Computed values

compound & space group & functional & volume [Å³ per atom] & measured \\
\hline
hafnium digermanide & Fddd & HSE06 & 17.6 & HfGe2 (Cmcm): volume 18.03 Å³/atom (diffraction) \\
chalcopyrite cadmium silicon diarsenide & I-42d & MACE-MPA-0 (machine-learned potential) & 24.8 & - \\
Mg4CdSe5 & R3m & LDA & 26.3 & - \\
Zn$_{2}$LaS$_{3}$ & P-3m1 & LDA & 18.2 & - \\
Ba$_{2}$AlTe$_{4}$ & P2$_{1}$/m & rev-vdW-DF2 & 37.1 & - \\
ZrNbN$_{2}$ & Pmmn & PET-MAD-S 1.6 (machine-learned potential) & 11.5 & - \\
NbCu2 & I4/mmm & HSE06 & 13.9 & - \\
CaLa2Mg & P4mm & PBEsol & 32.9 & - \\
Ag$_{5}$Ge & C2/m & r2SCAN & 17.3 & - \\
La$_{4}$AlGa$_{3}$ & Cm & PBEsol & 26.9 & - \\
Al$_{3}$BSb$_{4}$ & Amm2 & LDA & 25.5 & - \\
Cd$_{4}$BeSeTe$_{4}$ & I-4m2 & PET-OMAD-S (machine-learned potential) & 30.3 & - \\